Simulation summary

At the r2SCAN meta-GGA level, Co3B2 (P4/mbm) shows an atomic volume of 8.3 Å^3/atom.

At the r2SCAN meta-GGA level, LaRhCu (#74) shows a heat of formation of -0.50 eV atom⁻¹.

At the r2SCAN meta-GGA level, Fe7Pt6(11-23) surface (#166) shows a γ_surf of 2.00 J m⁻².

According to r2SCAN meta-GGA, ZrSnO4 (#13) has a low-frequency dielectric constant of 18.2.

At the HSE06, intrinsic part, bands filled at 300 K level, CdBi2 (#164) shows a spin-Hall conductivity (SHC) at the HSE06 level of 930 ħ/e S/cm and a σSH (HSE06, spin ∥ spin current) of 272 ħ/e S/cm.

According to r2SCAN meta-GGA, Sc3Hf4N8(20-1) surface (#12) has a γ_surf of 1.43 J m⁻².

At the r2SCAN+rVV10 level, TlHfSe2 (#166) shows an atomic volume of 26.0 Å^3/atom.

According to HSE06 hybrid DFT, Li2PbGeS4 (#121) has a calculated direct band gap of 3.10 eV.

According to r2SCAN meta-GGA, Pd2NbAl (#123) has a net magnetic moment μ of 0.00 μB per atom.

At the r2SCAN meta-GGA level, Ag2MgSnTe4 (#121) shows a ρ_calc of 5.36 g/cm3, an E_hull (compound itself excluded from the hull) of 8 meV atom⁻¹ and a cohesive energy of 2.85 eV atom⁻¹.

According to r2SCAN, Reuss's bound at 300 K, alpha-zinc pyrovanadate has a r2SCAN-calculated K_Reuss at 300 K of 52.0 GPa. Experimentally, Zn2V2O7 (C2/c) has a bulk modulus of 58 GPa (powder, synchrotron XRD under pressure).

According to r2SCAN with independent particles and r2SCANh's gap, at long wavelengths, Cs2Ti5O11 (C2/m) (gap: own, wavelength: 589, thickness: 500) has a n(0) (IPA) of 1.99 and a zero-frequency birefringence at the independent-particle level of 0.117.

At the r2SCAN with the coupling to phonons level, Sc4BS3 (R-3m) (spin-orbit: if heavy) shows a linear specific heat coefficient γel (r2SCAN, incl. any SOC correction) of 35.59 mJ/(mol K²).

At the r2SCAN+rVV10 level, Al5Se8 (#216) shows an incompressibility of 61 GPa.

At the r2SCAN meta-GGA level, Nd3Mg4Ge (#140) shows a ρ_calc of 4.55 g/cm3, an E_hull (compound itself excluded from the hull) of 185 meV atom⁻¹ and a D(EF) of 0.98 per eV per atom.

At the r2SCAN+rVV10 level, HgZn2Te3 (#9) shows a ρ_calc of 6.57 g/cm3, an E_hull (compound itself excluded from the hull) of 4 meV atom⁻¹ and a cohesive energy of 2.34 eV atom⁻¹.

At the HSE06 with spin-orbit coupling level, β-Ge3N4 (P63/m) shows an Eg,dir − Eg (HSE06+SOC) of 0.00 eV and an Eg(HSE06) − Eg(HSE06+SOC) of 0.00 eV.

At the r2SCAN meta-GGA level, Ba2IrO5 (#62) shows a cutoff MFP giving half of the total lattice thermal conductivity at 300 K by the BTE with the r2SCAN meta-GGA of 13.7 nm and a four-phonon scattering fraction for heat-carrying modes at 300 K from the Boltzmann transport equation with r2SCAN of 11.1 %.

According to HSE06 hybrid DFT, HgGaSbTe (#160) has a calculated direct band gap of 0.14 eV.

At the r2SCAN meta-GGA level, thortveitite (scandium disilicate) (#12) shows a low-frequency dielectric constant of 9.8.

At the first-order quasi-harmonic phonons in HSE06 (with r2SCAN's k-mesh correction) level, Y2ZrO5 (#62) shows a mean atomic volume at 300 K from the HSE06 hybrid functional with lattice vibrations included of 11.83 Å^3/atom and a proportion of the positive thermal expansion contribution cancelled by negative-Grüneisen phonons at 300 K in HSE06 of 0.00 %.

At the r2SCAN meta-GGA level, ytterbium(II) bromide(121) surface (#60) (remark: perhaps lowered by a distortion) shows a γ_surf of 0.38 J m⁻².

At the r2SCAN meta-GGA level, Ba6Ga2O8(O2) (#87) shows an atomic volume of 17.9 Å^3/atom.

At the QSGW level, Mg2Si (Fm-3m) shows a calculated energy gap of 0.87 eV. Measurements on it find a band gap of 0.77 eV (extrapolated to 0 K).